Calculated properties

formula & symmetry & system & functional & remark & result & experiment \\
\hline
CaMgS2 & P4/mmm & - & PET-OMat-S (machine-learned potential) & - & lowest ω$_{opt}$(Γ) (< 0 if imaginary) 112.4 cm-1 & - \\
Mg$_{4}$LaY & F$\bar{4}$3m & (110) biaxial strain, ε = -3% & DFT (r2SCAN) & - & DOS within ~0.2 eV of E$_{F}$ 0.881 states/eV per atom; strain energy 12.89 meV/atom; avg. in-plane stress (+ = tension) -2.632 GPa & - \\
NiAlGe & P4/nmm & - & DFT (PBEsol) & - & c$_{33}$ 289.2 GPa; c$_{44}$ 57.43 GPa; ħω_p (directional average) 5.234 eV; unscreened plasma energy in the basal plane 5.690 eV; Drude ħω_p (c-axis component) 4.174 eV; bulk resistivity × MFP, directional mean 12.15 10⁻¹⁶ Ω m² & - \\
Zn$_{2}$Hg$_{4}$Se$_{5}$Te & P3m1 & - & hybrid DFT (HSE06) & - & computed band gap 0.0 eV & - \\
langasite-type Ca$_{3}$Al$_{3}$Si$_{2}$NbO$_{14}$ & - & - & DFT (r2SCAN) & doubtful & m$_{e}$* 2.96 m0 & - \\
MgHg$_{4}$SeTe$_{4}$ & Imm2 & - & DFT (PBEsol) & doubtful: two programs disagree under PBEsol & lattice thermal conductivity (κ$_{xx}$ + κ$_{yy}$ + κ$_{zz}$)/3 at 300 K 0.626 W/m·K; mean phonon thermal conductivity κ$_{ph}$ at 300 K, excluding phonon-isotope scattering 0.629 W/m·K & - \\
Mg$_{4}$SSe$_{2}$Te & P$\bar{4}$m2 & [110] axis strained by +1.6%, remaining dimensions unchanged & hybrid DFT (HSE06) & - & computed lowest direct bandgap 2.970 eV & - \\
CoAu2CuSn2 & Immm & +1.5% uniaxial strain along [100] & PET-OMat-S (machine-learned potential) & not the ground state & lowest ω$_{opt}$(Γ) (< 0 if imaginary) 53.12 cm-1 & - \\
Nb3Co & Fm-3m & - & DFT (LDA) & - & lowest ω$_{opt}$(Γ) (< 0 if imaginary) 179.2 cm-1 & - \\
Cs$_{2}$SiClBr$_{5}$ & I4mm & - & DFT (r2SCAN) & without LO-TO splitting & top zone-centre optical mode 380 cm-1 & - \\
Ga$_{3}$BP$_{4}$ & P$\bar{4}$m2 & (001) biaxial strain, ε = +0.75% & OFR2 & - & strain energy 1.085 meV/atom; avg. in-plane stress (+ = tension) 1.156 GPa & - \\
Ge$_{3}$C & R3m & - & OFR2 & - & DOS within ~0.2 eV of E$_{F}$ 0.128 states/eV per atom & - \\
AsNS$_{2}$F$_{6}$ & C2/m & 1 GPa & r2SCAN+rVV10 & - & V/N 14 A^3/atom & - \\
rhombohedral LaAlO3 & R-3c & +1.5% shear strain between [1-100] and [11-20] & DFT (PBEsol) & - & total (electronic + ionic) dielectric constant 26 & unstrained LaAlO3 (pseudocubic, R-3c): static permittivity = 24 \\
V$_{2}$PtS$_{4}$Se$_{2}$ & P3m1 & - & r2SCAN+D3(BJ) & - & heat of formation -0.8 eV/atom & - \\
Mo3Ag & P2/m & - & DFT (PBEsol) & - & lowest ω$_{opt}$(Γ) (< 0 if imaginary) 58.08 cm-1 & - \\
NaCl-type lanthanum monoxide & - & +3% equibiaxial strain in (001), other strain components zero & DFT (r2SCAN) & - & basal-plane ρλ 9.215 10⁻¹⁶ Ω m²; (ρλ)_c 8.861 10⁻¹⁶ Ω m²; strain energy 28.36 meV/atom; avg. in-plane stress (+ = tension) 8.132 GPa & - \\
titanium(IV) oxide(B) & C2/m & uniaxial strain ε = +0.5% along [001] & DFT (PBEsol) & - & strain energy 0.188 meV/atom; axial stress under uniaxial loading (tensile positive) 1.017 GPa & - \\
K$_{2}$TaSBr$_{5}$ & I4mm & - & rev-vdW-DF2 & doubtful & m$_{e}$* 1.04 m0 & - \\
CsAuO$_{2}$ & C2/m & - & SevenNet-0+D3(BJ) (machine-learned potential) & without LO-TO splitting & top zone-centre optical mode 552 cm-1 & - \\
CaHfSb & P4/nmm & - & hybrid DFT (HSE06) & - & DOS within ~0.2 eV of E$_{F}$ 0.251 states/eV per atom & - \\
ZrTiSe$_{3}$Te & P3m1 & - & HSE12 & - & computed band gap 0.0 eV & - \\
TaRuO$_{4}$ & Cmmm & - & CHGNet 0.3.0 (machine-learned potential) & - & lowest ω$_{opt}$(Γ) (< 0 if imaginary) -89.00 cm-1 & - \\
Cu$_{2}$NiSn & P4/mmm & - & DFT (PBEsol) & - & ρ(300 K) 9 μΩ cm & - \\
V$_{2}$IrC & R3m & - & DFT (r2SCAN) & without LO-TO splitting & top zone-centre optical mode 734 cm-1 & - \\
ZrTiNbAu & Cmm2 & - & PET-OMat-S (machine-learned potential) & - & V/N 19 A^3/atom & - \\
MgPtAgIn & F$\bar{4}$3m & - & DFT (PBEsol) & - & B$_{0}$ 118 GPa & - \\
CsCl-type TiRu & - & uniaxial strain ε = -4.5% along [111] & OFR2 & - & V/N 14 A^3/atom & unstrained TiRu (Pm-3m): volume = 14.42 Å³/atom (diffraction) \\
MgPt$_{2}$Ni & Cmmm & +4.5% [010]/[100] shear strain & r2SCAN+rVV10 & - & DOS within ~0.2 eV of E$_{F}$ 0.622 states/eV per atom; average Fermi velocity 4.633 10⁵ m/s; spin polarization near the Fermi level -44.85 %; maximum local spin moment 0.844 μ_B; strain energy 10.10 meV/atom; τ 5.103 GPa & - \\
Ba$_{3}$Lu$_{2}$O$_{7}$ & I4/mmm & 3 GPa & DFT (r2SCAN) & - & unit-cell edge length a 4.241 Å; unit-cell edge length c 21.67 Å; volumetric mass density 7.447 g/cm^3; average nearest-neighbor distance ⟨d$_{NN}$⟩ 2.270 Å; smallest first-neighbour distance of barium 2.548 Å; first-shell Ba bond distance (max.) 3.012 Å & - \\
GdCuO$_{2}$ & P6$_{3}$/mmc & - & PBEsol+D3 & - & maximum local spin moment 6.970 μ_B & - \\
orthorhombic SiS2 & Ibam & - & DFT (LDA) & - & computed lowest direct bandgap 2.896 eV & - \\